Calculated properties

Cu2AgB (R3m) was studied in DFT-HSE06, where its calculated band gap equals 0.0 eV.

Within DFT-r2SCAN, K₂BaSnI₆ (R3, No. 146) (+0.8% [112̄0] uniaxial strain) is found to have an energy relative to the unstrained cell of 0.093 meV/atom and a uniaxial stress, positive in tension of 0.078 GPa.

In₇As₆Sb (R3m, No. 160) was studied in r2SCAN50+SOC, where its calculated smallest direct gap equals 1.532 eV.

Ga₅N₃P₂ (R3̄m, No. 166) was studied in DFT-PBEsol, where its elastic constant C33 equals 291.0 GPa, its elastic constant C44 equals 70.08 GPa, its Poisson's ratio (Hill average) equals 0.335, its longitudinal speed of sound in a polycrystal equals 5.872 km/s, its transverse speed of sound in a polycrystal equals 2.926 km/s and its elastic Debye temperature equals 426.4 K.

SrYNO (P4/mmm, No. 123) was studied in DFT-HSE06, where its formation energy equals -2.2 eV/atom.

Within DFT-r2SCAN, Cs₂RuO₂Cl₄ (I4/mmm, No. 139) (remark: doubtful: two programs disagree under PBEsol) is found to have a lowest optical phonon at the zone centre (negative if imaginary) of -116.8 cm⁻¹.

Within DFT-PBEsol, ordered Ba₀.₂₅Sr₀.₇₅C₂ (C2, No. 5) (remark: doubtful) is found to have a hole mass (harmonic mean over directions) of 2.903 m_e.

Ca₂PN₃ (Cmc2₁, No. 36) was studied in vdW-DF3-opt2 (remark: doubtful), where its electron effective mass equals 0.82 m_e.

SrPbZn₂O₂S₂ (P3m1, No. 156) was studied in mBEEF (remark: doubtful), where its hole mass (harmonic mean over directions) equals 1.536 m_e.

Within DFT-r2SCAN, Mg₂CdZn₂Te₅ (Imm2, No. 44) is found to have a formation energy of -0.7 eV/atom.

SrAlGaPo₄ (I222, No. 23) was studied in DFT-r2SCAN, where its mean distance from Ga to its 4 nearest neighbours equals 2.747 Å.

Within PBEsol+DMFT, Fe₃PbSb₂ (P6̄m2, No. 187) is found to have a largest lasting moment of a d shell in the paramagnet of 1.945 μB, a largest instantaneous moment of a d shell of 2.394 μB and a mass enhancement of the quasiparticles of 4.825.

TaPt (Cmcm, No. 63) (biaxially strained by -1.5% in the (010) plane) was studied in DFT-r2SCAN (remark: without LO-TO splitting), where its highest zone-center phonon equals 199 cm-1.

Zr₃ZnPtNiAl₃ (P6̄, No. 174) was studied in DFT-PBEsol (remark: without LO-TO splitting), where its highest zone-center phonon equals 354 cm-1.

Pt₄InGa₃Ge₄ (P4̄3m, No. 215) was studied in DFT-r2SCAN, where its formation energy equals -0.5 eV/atom.

Hg5Se4Te (R3m) (-1.2% uniaxial strain along [0001]) was studied in SevenNet-0 (machine-learned potential), where its volume equals 32 Å³/atom.

Within DFT-PBEsol, Sr₂CaPbTe₄ (P2/m, No. 10) is found to have a shear modulus (Hill average) of 22.47 GPa, a Young's modulus (Hill average) of 56.54 GPa, a Poisson's ratio (Hill average) of 0.258, a longitudinal speed of sound in a polycrystal of 3.495 km/s and a transverse speed of sound in a polycrystal of 1.996 km/s.

In experiments on unstrained MgAl2O4 (Fd-3m), the volume is 9.45 Å³/atom (diffraction). magnesium aluminate spinel (Fd3̄m, No. 227) (+1.6% [110] uniaxial strain) was studied in DFT-r2SCAN, where its volume equals 9 Å³/atom.

Within DFT-HSE06, NiPd₃In₂ (P3̄m1, No. 164) (remark: without LO-TO splitting) is found to have a highest zone-center phonon of 194 cm-1.

Cs₄TlICl₄ (I4/m, No. 87) was studied in DFT-HSE06, where its calculated band gap equals 4.4 eV.

Within DFT-r2SCAN, Zn₂Ga₂O₅ (R3m, No. 160) (biaxially strained by +1.5% in the (101̄0) plane) is found to have a calculated smallest direct gap of 1.598 eV.

Sb₂AsS₂ (C2/m, No. 12) (at a pressure of 3 GPa) was studied in r2SCAN+D3(BJ), where its lowest optical phonon at the zone centre (negative if imaginary) equals 38.65 cm⁻¹.

MgGa₂ (P6̄2m, No. 189) was studied in DFT (LDA), where its density of states within about 0.2 eV of the Fermi level equals 0.384 states/eV per atom.

CdCN2 (R-3m) (-0.5% biaxial strain in the (0001) plane) was studied in r2SCAN+D3(BJ)-ATM (remark: without LO-TO splitting), where its highest zone-center phonon equals 2054 cm-1.

Within vdW-DF2, Nb₅Mo (P4/mmm, No. 123) is found to have a density of states within about 0.2 eV of the Fermi level of 1.324 states/eV per atom.

Al₂BAs₃ (I4̄m2, No. 119) (biaxially strained by -1.5% in the (001) plane) was studied in PET-OMAD-S+D3(BJ) (machine-learned potential), where its energy relative to the unstrained cell equals 3.722 meV/atom and its mean in-plane stress, positive in tension equals -2.122 GPa.

Within BEEF-vdW, Ti₆SeO₅ (P6̄2m, No. 189) is found to have an energy of mixing from TiO and TiSe in the P-6m2 structure of 220.0 meV/atom.

Within DFT-r2SCAN, HfNbFe (Imma, No. 74) is found to have a volume of 17 Å³/atom.

Au₂CuIn (I4/mmm, No. 139) was studied in DFT-HSE06 (remark: without LO-TO splitting), where its highest zone-center phonon equals 153 cm-1.

Within SevenNet-0 (machine-learned potential), KAgZn₃S₄ (Cm, No. 8) is found to have an elastic Debye temperature of 221.7 K.

Within PET-OMat-S (machine-learned potential), MgPb₂SnS₄ (P2/m, No. 10) is found to have a bulk modulus of 56 GPa.

Within MACE-MPA-0 (machine-learned potential), ZrNiSi (P4/nmm, No. 129) is found to have a lowest optical phonon at the zone centre (negative if imaginary) of 143.8 cm⁻¹.